First-principles data

According to SCAN, Co2Ni2SiGe (space group P3m1) (remark: doubtful: it includes the strain energy of another functional's geometry) has a formation energy per atom of -0.28 eV/atom.
At the r²SCAN level, cubic Cs2 I6 Li1 Sb1 (space group Fm-3m) (+0.75% biaxial strain parallel to (001)) shows an E_strain of 0.377 meV per atom and a direction-averaged in-plane stress σ_ip (positive for tension) of 0.184 GPa.
According to PBEsol, orthorhombic Ba2 Mn1 O6 V1 (space group Pmm2) (+3% biaxial strain parallel to (001)) (remark: doubtful) has an E_strain of 15.41 meV per atom.
According to GFN1-xTB (tight binding), hexagonal Mo1 Pt1 S4 (space group P-6m2) (remark: doubtful: it relaxed to a cell whose proportions differ from the given one's by over 8%) has a lowest Γ-point phonon frequency excluding acoustic modes (imaginary reported as negative) of -111.9 1/cm.
At the MACE-MPA-0 (machine-learned potential) level, trigonal C2 Si1 Ti1 (space group P3m1) (P3m1-type order, 38% pairs of dissimilar atoms) shows a mean atomic volume of 11.9 Å³/atom.
At the PBE level, alpha-Ga2O3 shows a calculated bandgap of 2.40 eV. When it is measured, the band gap is 5.1 eV (α, corundum).
According to HSE06, a nanosheet of Ga1 In1 Se2 (remark: doubtful) has an ionization potential of 6.56 eV.
At the r²SCAN level, trigonal C1 Fe1 V1 (space group P3m1) (-0.8% uniaxial deformation along [0001]) shows a total magnetic moment per atom of 0.59 Bohr magnetons per atom.
At the LDA level, a nanosheet of Mo1 S4 W1 (under an in-plane biaxial strain of +1.5%) shows a calculated bandgap of 1.64 eV.
According to GFN1-xTB (tight binding), monoclinic Pb8 Se1 Te7 (space group C2/m) has a bulk modulus B_0 of 94 GPa.
According to PBEsol, trigonal K3NaSe2O8 (remark: without LO-TO splitting) has a highest phonon wavenumber at q = 0 (without LO–TO splitting) of 904 1/cm.
At the rigid-ion Morse (force field) level, hexagonal BaTiO3 (-1% uniaxial deformation along [1-100]) shows an E_strain of 0.848 meV per atom and a σ (uniaxial, tension positive) of -2.046 GPa.
According to PBE, CoSb3 skutterudite has a lowest Γ-point phonon frequency excluding acoustic modes (imaginary reported as negative) of 76.15 1/cm.
At the PET-OMAD-S+D3(BJ) (machine-learned potential) level, wurtzite InSb (space group P63mc) shows a mean atomic volume of 33.3 Å³/atom. Experiment gives InSb (F-43m) a volume of 33.85 Å³/atom (diffraction).
At the PET-OMat-S (machine-learned potential) level, Ag2V3S6Te (space group P-62m) (-1.2% uniaxial strain along [1-100]) shows a mean atomic volume of 17.9 Å³/atom. As measured, unstrained Ag2V3S6Te (P-62m) has a volume of 17.74 Å³/atom (293 K, diffraction).
At the PBEsol level, SrPbTi2O6 (space group Fm-3m) shows a formation energy per atom of -2.83 eV/atom.
According to PBE, trigonal Hf1 Ti2 W8 Zr1 (space group P3m1) has a density of states N(E) averaged over approximately E_F ± 0.4 eV of 0.583 states/eV per atom.
According to r²SCAN, rhombohedral Al2 In3 N7 Sc2 (space group R3m) (+1% uniaxial deformation along [0001]) has a cell length a of 3.149 Å, a lattice constant c of 54.52 Å, a density ρ of 6.238 g/cm³, a mean nearest-neighbour distance of 2.201 Å, a d_min(Al–first shell) of 2.128 Å and a longest Al bond length in the first coordination shell of 2.143 Å.
At the r²SCAN level, trigonal As2 Be2 Ca1 (space group P-3m1) (-1% uniaxial deformation along [0001]) shows a lowest Γ-point phonon frequency excluding acoustic modes (imaginary reported as negative) of 95.46 1/cm.
At the LDA level, tetragonal Hf3 O8 Zr1 (space group I-42m) (remark: doubtful) shows a hole eff. mass (directional harmonic avg.) of 1.264 m_0.
At the PBE level, a nanosheet of Mo2 S3 Te1 shows a CBM effective mass of 0.52 m_0.
According to HSE06, rhombohedral Bi2 Ge1 Te4 (space group R-3m) (biaxially strained by -3% in the (0001) plane, cell otherwise fixed) has a calculated bandgap of 0.77 eV. In the lab, unstrained Bi2 Ge1 Te4 (R-3m) shows a band gap of 0.18 eV.
According to r2SCAN+rVV10, trigonal Mo3 Re1 S4 Se4 (space group P3m1) (-1% biaxial strain parallel to (0001)) has a calculated bandgap of 0.00 eV.
According to PBEsol, HfMn3Fe3SiGe5 (space group P2) (+0.8% biaxial strain in the (100) plane) has a mean atomic volume of 13.2 Å³/atom.